Within r²SCAN+D3(BJ), C8H7Cl4N2O2 in P21/m (3 GPa) is found to have a V/N of 10.3 Å^3/atom. Experimentally, C8H7Cl4N2O2 (P21/m) at ambient pressure has a volume of 11.99 Å³/atom (100 K, diffraction).

Within DFT-r2SCAN, Rb3ReO4 in Imm2 (+1.2% uniaxial strain along [001]) is found to have a V/N of 22.2 Å^3/atom.

Co4Pd3Ni3 in P3m1 (under uniaxial strain of +1% in the [11-20] direction) was studied in DFT-PBEsol, where its V/N equals 11.9 Å^3/atom.

Within DFT-HSE06, LaYTa2O8 in I-4 is found to have a V/N of 13.2 Å^3/atom.

Within DFT-r2SCAN, BiTaO4 in Cmcm is found to have a V/N of 17.6 Å^3/atom. Measurements on BiTaO4 (Pnna) find a volume of 13.72 Å³/atom (diffraction).

Within HSE06+D3(BJ), C4H6Se4 in P21/c (remark: doubtful: the cell's symmetry or starting geometry may have kept it from a lower structure) is found to have a V/N of 12.3 Å^3/atom.

Hf2BiAs in R-3m was studied in DFT-PBEsol, where its V/N equals 22.1 Å^3/atom.

Within DFT-r2SCAN, Co2Pd5Cu in I4/mmm is found to have a V/N of 13.9 Å^3/atom.

Ba3CaLa2N4 in Pm (at 6 GPa) was studied in DFT-PBEsol, where its V/N equals 21.6 Å^3/atom.

Zr2BAs in Cmcm was studied in MS1, where its V/N equals 16.7 Å^3/atom.

Within DFT-PBEsol, W4Ir2PtAg in Pmm2 (+0.5% biaxial strain in the (001) plane) is found to have a V/N of 15.1 Å^3/atom.

Within DFT-r2SCAN, CrGaAl2 in I4/mmm is found to have a V/N of 14.7 Å^3/atom.

C2H3N in P21/c (1.5 GPa) was studied in PET-OMAD-S+D3(BJ) (machine-learned potential), where its V/N equals 8.4 Å^3/atom. Experimentally, C2H3N (P21/c) at ambient pressure has a volume of 11.06 Å³/atom (201 K, diffraction).

argyrodite Li6PSe5Cl was studied in DFT (LDA), where its V/N equals 22.5 Å^3/atom.

Within MACE-MPA-0 (machine-learned potential), PdAg2Te in Cmcm is found to have a V/N of 21.0 Å^3/atom.

W4Mo3 in R-3m was studied in SCAN+rVV10, where its V/N equals 15.6 Å^3/atom.

Li2HfF6 in P-31m (at 3 GPa) was studied in DFT-HSE06, where its V/N equals 10.5 Å^3/atom. Measurements on Li2HfF6 (P-31m) at ambient pressure find a volume of 11.06 Å³/atom (293 K, diffraction).

Within MACE-MPA-0 (machine-learned potential), Lu2Nb2O7 in Fd-3m is found to have a V/N of 12.2 Å^3/atom.

Ag3Pd5 in C2/m (C2/m configuration, 54% heteroatomic pairs) was studied in MACE-MPA-0 (machine-learned potential), where its V/N equals 16.4 Å^3/atom.

Zr2Mn6B in Fm-3m (120° spin structure) was studied in DFT-PBEsol, where its V/N equals 12.4 Å^3/atom.

Within DFT-PBEsol, Ga3AlPAs3 in P3m1 (-1% (10-10) biaxial strain) is found to have a V/N of 21.8 Å^3/atom.

Within DFT-PBEsol, Fe5Co2Ni in I4/mmm (-2% biaxial strain in the (001) plane) is found to have a V/N of 10.9 Å^3/atom.

GdZnSi in P-6m2 was studied in SCAN+rVV10, where its V/N equals 19.5 Å^3/atom.

Within DFT-r2SCAN, CoZn6Pd in P4/mmm (20 GPa) is found to have a V/N of 11.8 Å^3/atom.